First-principles data

Crystal	Space group	Case	Theory	Remark	Result	measured
MgAgAs-type YAuPb	-	-	RPBE	-	unit-cell edge length a 6.917 Å	a = 6.729 Å (diffraction)
vacancy-compensated Gd-doped Pca2₁ Hf<sub>0.5</sub>Zr<sub>0.5</sub>O<sub>2</sub>, Gd on 12.5% of cation sites and vacancies on 3.12% of O sites	-	(001) growth plane, +2% biaxial strain, disorder represented by a single quasi-random Hf<sub>14</sub>Zr<sub>14</sub>Gd<sub>4</sub>O<sub>62</sub> supercell	r²SCAN+rVV10	not checked against measurements	cell parameter a 5.373 Å; cell parameter b 5.189 Å; unit-cell edge c 5.075 Å	-
La-doped layered hexagonal Ga<sub>0.75</sub>Sc<sub>0.25</sub>N (2.08% of cation sites, layers held flat)	-	fully relaxed, single Ga<sub>35</sub>Sc<sub>12</sub>LaN<sub>48</sub> SQS	r²SCAN+rVV10	not checked against measurements	cell parameter a 3.436 Å; unit-cell edge c 4.591 Å	-
Sr<sub>2</sub>TiO<sub>4</sub> in the Ruddlesden-Popper structure	-	(001) film coherently strained by +0.5% in plane, I4/mmm, undistorted RP cell frame with a ≤ b	LDA	not checked against measurements	lattice parameter along the a axis 3.854 Å; unit-cell edge length b 3.854 Å; cell parameter along the c axis 12.338 Å; unit-cell volume per formula unit (V/Z) 91.61 Å^3; average cation–anion–cation bond angle between linked octahedra 180.0 °	-
wurtzite-structure Al<sub>0.75</sub>Sc<sub>0.25</sub>N with 6.25% cation-site occupancy by zirconium and 2.08% charge-compensating metal-site vacancies	-	(0001) growth plane, -1% biaxial strain, disorder represented by a single quasi-random Al<sub>32</sub>Sc<sub>12</sub>Zr<sub>3</sub>N<sub>48</sub> supercell	r²SCAN+rVV10	not checked against measurements	cell parameter a 3.243 Å; unit-cell edge c 4.989 Å	-
Pca2_1 Hf<sub>0.5</sub>Zr<sub>0.5</sub>O<sub>2</sub>:Sc with 6.25% Sc on the cation sublattice and 1.56% compensating plus 3.12% uncompensated V_O on the O sublattice	-	fully relaxed, single Hf<sub>15</sub>Zr<sub>15</sub>Sc<sub>2</sub>O<sub>61</sub> SQS	PBEsol	not checked against measurements	cell parameter a 5.232 Å; cell parameter b 5.030 Å; unit-cell edge c 5.051 Å	-
polar orthorhombic (Pca21) HfO2 with Sc on 6.25% of the cation sites, compensating vacancies on 1.56% of the O sites and uncompensated vacancies on 3.12% of the O sites	-	stress-free, one quasi-random Hf30Sc2O61 cell	HSE06	not checked against measurements	cell parameter a 5.236 Å; cell parameter b 5.029 Å; unit-cell edge c 5.059 Å	-
wurtzite AlN alloyed with B at 8.33% of the cation sites	-	fully relaxed, single Al<sub>44</sub>B<sub>4</sub>N<sub>48</sub> SQS	HSE06	not checked against measurements	cell parameter a 3.061 Å; unit-cell edge c 4.900 Å	-
rutile TiO2 with 2 Al for Ti and 1 O vacancy in 16 formula units	-	lowest arrangement found, (001) film at +1% biaxial strain, space group Cm, the ideal rutile cell's axes a ≤ b	PBEsol	not checked against measurements; the rutile cell can't hold a distortion that may lower it	lattice parameter along the a axis 4.626 Å; unit-cell edge length b 4.626 Å; cell parameter along the c axis 2.916 Å; unit-cell volume per formula unit (V/Z) 31.20 Å^3; largest cell-angle deviation Δθ<sub>max</sub> from 90° 1.1 °	-
AlB2-type HfB2	P6/mmm	-	r2SCAN	-	unit-cell edge length a 3.136 Å; unit-cell edge length c 3.480 Å	a = 3.141, c = 3.47 Å (ZrB2 type, hexagonal, X-ray diffraction)
zinc blende Al<sub>0.67</sub>Sc<sub>0.33</sub>N doped with 50% Ga on the cation sites	-	fully relaxed, single Ga<sub>24</sub>Sc<sub>16</sub>Al<sub>8</sub>N<sub>48</sub> SQS	r²SCAN+rVV10	-	cell parameter a 4.593 Å	-
substoichiometric polar Pca2_1 ZrO<sub>2</sub> with uncompensated oxygen vacancies occupying 3.12% of the O sublattice	-	(111)-oriented layer strained 0% along both in-plane axes, Zr<sub>32</sub>O<sub>62</sub> cell	PBEsol	not checked against measurements	cell parameter a 5.252 Å; cell parameter b 5.050 Å; unit-cell edge c 5.050 Å	-